DFT results

Q: What does DFT-PBE give for NiO [Fm$\bar{3}$m, #225] (at 15 gigapascals) (remark: doubtful)?
A: The cell volume per atom is 8 A^3/atom.
Experimentally, NiO (Fm-3m) at ambient pressure has a volume of 9.11 Å³/atom (diffraction).

Task: estimate the DFT-PBEsol result for MgNbO$_3$ [Pm$\bar{3}$m, #221].
Answer: calculated bandgap energy 0.0 eV

Task: estimate the PET-OMAD-S (machine-learned potential) result for SiO$_2$ [C2, #5] ((001)-plane biaxial strain: -2%).
Answer: E$_{strained}$ − E$_{unstrained}$ 4.771 meV per atom and mean in-plane stress (negative in compression) -2.181 GPa

Task: estimate the HSE03 result for LiCrTe2 [P-3m1].
Answer: largest atomic spin magnetic moment 3.388 μB
In experiments on it, the ordered moment is 2.36 μB (for Cr, 4 K, neutron powder diffraction).

Q: What does rev-vdW-DF2 give for InPtAgGa [F$\bar{4}$3m, #216]?
A: The average band velocity magnitude at E$_F$ is 8.869 10⁵ m/s.

Q: What does DFT-PBEsol give for InGaAlSb3 [P3m1] (+2.25% uniaxial strain along [1-100])?
A: The E$_{strained}$ − E$_{unstrained}$ is 3.121 meV per atom and the uniaxial stress (+ tensile, − compressive) is 1.503 GPa.

Task: estimate the MACE-MPA-0 (machine-learned potential) result for ZnO [R$\bar{3}$m, #166] (using the NiO cell parameters).
Answer: longitudinal sound velocity v$_l$ (polycrystalline) 7.027 km s⁻¹, transverse acoustic velocity v$_T$ in polycrystalline form 3.392 km s⁻¹ and Debye temperature from elastic constants 534.2 K
In the lab, unstrained ZnO (hexagonal, point group 6mm, P63mc) shows a longitudinal speed of sound of 6400 m/s (single crystal, extensional mode). In the lab, unstrained ZnO (wurtzite, P63mc) shows a transverse speed of sound of 2.857 km/s (single crystal, 298 K, Hill average from single-crystal constants, ultrasonic pulse) and a Debye temperature of 400 K (300 K).

Task: estimate the PET-OMat-S (machine-learned potential) result for TiWRuCu [P4mm].
Answer: bulk modulus 203 GPa

Task: estimate the PET-MAD-S 1.6 (machine-learned potential) result for ordered Ga$_{0.75}$Al$_{0.25}$Sb [Amm2, #38] (+1% [010] uniaxial strain).
Answer: E$_{strained}$ − E$_{unstrained}$ 0.705 meV per atom and uniaxial stress (+ tensile, − compressive) 0.754 GPa

Task: estimate the GW (G0W0@LDA) result for ordered Mg$_{0.5}$Hg$_{0.5}$I$_2$ [P$\bar{4}$m2, #115].
Answer: calculated bandgap energy 2.9 eV

Q: What does PBE+D3(BJ) give for CuGaSeTe [P$\bar{3}$m1, #164]?
A: The ΔE$_f$ is 0.0 eV atom⁻¹.

Task: estimate the DFT (LDA) result for Mn2AgAl [P4/mmm] (spins alternating (110) planes).
Answer: cell volume per atom 13 A^3/atom

Task: estimate the PET-OMat-S (machine-learned potential) result for ordered In$_{0.25}$Ga$_{0.25}$Al$_{0.5}$Sb [P-4m2, No. 115].
Answer: second-order elastic constant C$_{44}$ 31.87 GPa

Task: estimate the revTPSS result for Al2PAs [R3m].
Answer: conduction-band effective mass 0.31 m_e

Q: What does PET-OMat-S (machine-learned potential) give for TiWCo$_4$ [Pmma, #51]?
A: The bulk modulus is 211 GPa.

Task: estimate the DFT-PBEsol result for FeCoPdCu [Pmmm, #47].
Answer: cell volume per atom 12 A^3/atom

Task: estimate the MACE-MPA-0 (machine-learned potential) result for Au$_3$Bi$_2$PS$_6$ [P$\bar{3}$m1, #164] (remark: without LO-TO splitting).
Answer: top zone-centre optical mode 242 cm^-1

Q: What does DFT-PBEsol give for Cs$_2$Ag$_2$TiSe$_4$ [P4$_2$/mcm, #132] (using the Cs$_2$Ag$_2$TiS$_4$ cell parameters)?
A: The low-frequency dielectric constant is 8.

Task: estimate the DFT-r2SCAN result for tetragonal CrB (shear strain of +6.75% between the [110] and [001] directions).
Answer: avg. NN distance r$_{NN}$ 1.933 Å, shortest B nearest-neighbour distance 1.749 Å and maximum distance from B to its first-shell neighbors 1.800 Å

Q: What does SevenNet-0+D3(BJ) (machine-learned potential) give for CSiO$_4$ [F$\bar{4}$3m, #216]?
A: The cell volume per atom is 14 A^3/atom.

Task: estimate the DFT-PBE result for Ru4Ir [P-3m1] (-1% uniaxial strain along [0001]).
Answer: a-axis length 2.734 Å, lattice constant c 21.37 Å, crystal density 14.31 g/cm3, avg. NN distance r$_{NN}$ 2.644 Å, shortest Ir nearest-neighbour distance 2.671 Å and maximum distance from Ir to its first-shell neighbors 2.740 Å

Q: What does DFT (LDA) give for rock-salt InN [Fm-3m] (on the lattice of HfN)?
A: The Hill shear modulus is 152.6 GPa, the Hill-averaged Young's modulus is 392.5 GPa, the second-order elastic constant C$_{11}$ is 522.5 GPa, the second-order elastic constant C$_{12}$ is 197.2 GPa and the second-order elastic constant C$_{44}$ is 146.2 GPa.

Task: estimate the AM05 result for Cd2AsF [P-6m2] (remark: without LO-TO splitting).
Answer: top zone-centre optical mode 253 cm^-1

Q: What does DFT-PBE give for GaCu$_2$InO$_4$ [P$\bar{3}$m1, #164]?
A: The second-order elastic constant C$_{33}$ is 368.9 GPa, the second-order elastic constant C$_{44}$ is 23.65 GPa, the ν$_H$ is 0.355, the longitudinal sound velocity v$_l$ (polycrystalline) is 5.522 km s⁻¹, the transverse acoustic velocity v$_T$ in polycrystalline form is 2.615 km s⁻¹ and the Debye temperature from elastic constants is 374.5 K.

Task: estimate the DFT-HSE06 result for ordered Hf$_{0.5}$Zr$_{0.5}$O$_2$ [P2$_1$, #4] (using the HfTiO$_4$ cell parameters).
Answer: calculated lowest direct bandgap 5.935 eV

Q: What does DFT-PBEsol give for 4H-ZnSe ((0001)-plane biaxial strain: +2.4%)?
A: The cell volume per atom is 23 A^3/atom.
As measured, unstrained ZnSe (F-43m) has a volume of 22.55 Å³/atom (diffraction).

Q: What does PBE+U give for Ca2V3O8 [C2/m]?
A: The largest atomic spin magnetic moment is 1.040 μB.

Task: estimate the GW (G0W0@PBE) result for YInAlN$_3$ [P3m1, #156] ((0001)-plane biaxial strain: -2%).
Answer: calculated bandgap energy 2.2 eV

Q: What does DFT-r2SCAN give for Au4Ag5In3 [P3m1] (remark: doubtful)?
A: The N(E) within ~0.4 eV of E$_F$ is 0.240 states/eV per atom.

Q: What does DFT-PBEsol give for Ca$_2$TiMnO$_6$ [P4/mmm, #123] (remark: not the ground state)?
A: The a-axis length is 3.792 Å, the lattice constant c is 7.530 Å, the crystal density is 4.277 g/cm3 and the avg. NN distance r$_{NN}$ is 2.024 Å.

Q: What does DFT-PBEsol give for InBNP [P3m1, #156]?
A: The bulk modulus is 136 GPa.

Task: estimate the DFT-PBE result for SnSi5C6 [P3m1] (-4.5% biaxial strain in the (0001) plane).
Answer: cell volume per atom 11 A^3/atom